First-principles data

| Crystal | Symmetry | System | Functional | Remark | Calculated band gap Eg [eV] | measured |
|---|---|---|---|---|---|---|
| ScPbIO6 | No. 149 | - | HSE06 | - | 3.56 | - |
| InSe | No. 58 | - | HSE06 | - | 1.57 | InSe (phase not stated): band gap 1.27 eV (single crystal, n-type, long-wavelength photoresponse cut-off, photocurrent spectrum cut-off) |
| BaSrMo2O8 | Pm | +1.6% biaxial strain in the (100) plane | DSH | - | 7.55 | BaSrMo2O8 (alloy, I41/a): band gap 4.71 eV (nanostructure, UV-visible absorption) |
| Sc2Hf2O7 | No. 227 | - | LDA | - | 2.05 | - |
| Ca3BeN2O | No. 123 | - | LDA | - | 1.33 | - |
| BaIn2S2Se2 | Cccm | - | PBEsol | - | 1.97 | - |
| Hf3Ti2In | Cmmm | at 6 GPa | r2SCAN | - | 0.00 | - |
| NaLi3Be2Te2S2 | No. 8 | - | HSE06 | - | 3.47 | - |
| BeMg3SeTe3 | No. 8 | - | HSE06 | - | 2.88 | - |
| BaBO3 | P1 | at 3 GPa | GW (G0W0@HSE06) | - | 6.08 | - |
| InPbCrF6 | No. 143 | - | LDA | - | 1.45 | - |
| VS | P-6m2 | - | SCAN | - | 0.00 | - |
| Sr4Ir4CdInSi2 | No. 107 | - | r2SCAN | - | 0.00 | - |
| BaPtWO6 | No. 149 | - | r2SCAN | - | 2.10 | - |
| In2BiSbS6 | No. 31 | ε_biax = -0.75% in the (100) plane | evGW@r2SCAN | - | 2.51 | - |
| Sr3Ca3GeO8 | No. 12 | - | LDA | - | 1.85 | - |
| PtGaSi | No. 216 | - | vdW-DF-cx | - | 0.00 | - |
| Sc2AsPSe8 | P1 | on the lattice of Au2AsPSe8 | B3LYP | doubtful | 1.02 | - |
| Y3RuZn2 | No. 123 | - | HSE06 | - | 0.00 | - |
| Ag2Ga2S3Te | No. 5 | +3% biaxial strain in (001), no Poisson relaxation | DD-RSH-CAM | - | 2.07 | - |
| In4PAs2Sb | P-4m2 | - | HSE06 | - | 0.35 | - |
| B2PSb | R3m | +3% biaxial strain in the (0001) plane | HSE06 | - | 1.16 | - |
| KSnFI2 | P21/m | -3% biaxial strain in the (001) plane | HSE06+D3(BJ) | - | 3.28 | - |
| half-Heusler TiIrAs | - | ε_biax = -1% in the (001) plane | HSE06 | - | 1.60 | - |
| ZrSSe | P3m1 | at 3 GPa | HSE06+D3(BJ) | - | 0.98 | ZrSSe (alloy, P-3m1) at ambient pressure: band gap 1.32 eV (optical absorption) |
| CrB2 | No. 166 | - | BEEF-vdW | - | 0.00 | CrB2 (P6/mmm): band gap 0 eV (a metal, no gap) |
| HfZr3Ga4 | No. 8 | - | HSE06 | - | 0.00 | - |
| Nb3C2 | No. 167 | - | HSE06 | - | 0.00 | - |
| IrPtAl2 | Cmme | on the lattice of IrCuAl2 | PBEsol | - | 0.00 | - |
| YZn3InO6 | No. 160 | in the ScZn3InO6 lattice | PBE0 | - | 2.73 | - |
| K2I3Cl | No. 2 | - | DD-r2SCANH | - | 3.32 | - |
| Mg4HfSnO8 | No. 216 | - | HSE06 | - | 4.40 | - |